{"formula": "B2 OsAl", "xc": "PBE", "energy of formation [eV per atom]": -0.37, "lab value": "formation enthalpy = -77 kJ/mol (powder, direct synthesis calorimetry)"}